{"compound": "Cu3SbSe3", "space_group": "Pnma", "method": "rev-vdW-DF2", "volume [Å3/atom]": 20.6, "experimental value": "volume = 20.70 Å³/atom (diffraction)"}
{"compound": "cubic La2O3", "space_group": "Ia-3", "method": "PBE0", "volume [Å3/atom]": 18.3, "experimental value": "volume = 18.62 Å³/atom (diffraction)"}